Computed values

1. B32 GaLi, biaxially strained by -3% in the (001) plane, cell otherwise fixed: PBEsol bare c-axis plasma frequency ωp,c 2.944 eV, direction-averaged resistivity scaling figure of merit (ρ0λ) 45.39 10⁻¹⁶ Ω m², basal-plane ρλ 50.03 10⁻¹⁶ Ω m², ρλ figure of merit for c-axis transport 38.29 10⁻¹⁶ Ω m², strain energy 9.395 meV/atom, half-trace of the in-plane stress tensor (compression negative) -3.891 GPa
2. AlB2-type TiB2 (P6/mmm): r²SCAN (remark: doubtful) bare c-axis plasma frequency ωp,c 3.498 eV
3. MoN2Ti (P-6m2): r²SCAN (remark: doubtful) bare c-axis plasma frequency ωp,c 1.343 eV
4. WC-type niobium nitride: PBEsol (remark: doubtful) bare c-axis plasma frequency ωp,c 1.403 eV [measured: NbN (Fm-3m): plasma energy = 7.17 eV (film, 295 K, Drude-Lorentz fit to published optical spectra)]